Ba2Ca2Hg2AsPBi2 (Cm) was studied in r2SCAN, where its volume equals 31.3 Å³ per atom. the hafnium nickel zinc germanide HfNi4Zn2Ge (P4/mmm) was studied in PBEsol, where its volume equals 12.6 Å³ per atom. Within PBEsol, the barium mercury phosphide BaHgP (P63/mmc) is found to have a volume of 27.1 Å³ per atom. Within PBEsol, the potassium copper arsenide K5CuAs2 (R-3m) is found to have a volume of 30.2 Å³ per atom. When K5CuAs2 (P63/mmc) is measured, the volume is 29.38 Å³/atom (diffraction). Within SCAN, ThSeF2 (Pmmn) is found to have a volume of 17.2 Å³ per atom. the cesium rubidium bismuth oxide CsRb2BiO4 (I-42m) was studied in HSEsol, where its volume equals 24.1 Å³ per atom. Within MACE-MPA-0 (machine-learned potential), Sr2CaLaNi8 intermetallic (R3m) (under an applied pressure of 12 GPa) is found to have a volume of 14.8 Å³ per atom. Within r²SCAN+D3(BJ), Ti2W2SSe7 (P3m1) is found to have a volume of 20.9 Å³ per atom. the cesium iron fluoride CsFeF6 (R-3m) was studied in SevenNet-0 (machine-learned potential), where its volume equals 18.1 Å³ per atom. Within r2SCAN, VFe4AlSi2 (R3m) (R3m order with 50% unlike pairs) is found to have a volume of 10.7 Å³ per atom. the barium chromium oxide BaCrO4 (I41/a) (under an applied pressure of 2.5 GPa) was studied in CHGNet 0.3.0 (machine-learned potential), where its volume equals 15.8 Å³ per atom. Measurements on BaCrO4 (Pnma) at ambient pressure find a volume of 15.38 Å³/atom (diffraction). Within r²SCAN+D3(BJ), C14H12O8S4 (P-1) ((001) biaxial strain, ε = +1%) is found to have a volume of 11.2 Å³ per atom. Experiment gives unstrained C14H12O8S4 (P-1) a volume of 11.43 Å³/atom (100 K, diffraction). PdNi6 intermetallic (R-3m) was studied in PBEsol, where its volume equals 11.1 Å³ per atom. Within r2SCAN, Zn6Sn intermetallic (R-3m) is found to have a volume of 17.0 Å³ per atom. Within rev-vdW-DF2, WSSe (R3m) is found to have a volume of 19.2 Å³ per atom. MgScRhPt (P42/mmc) was studied in SG4, where its volume equals 15.8 Å³ per atom.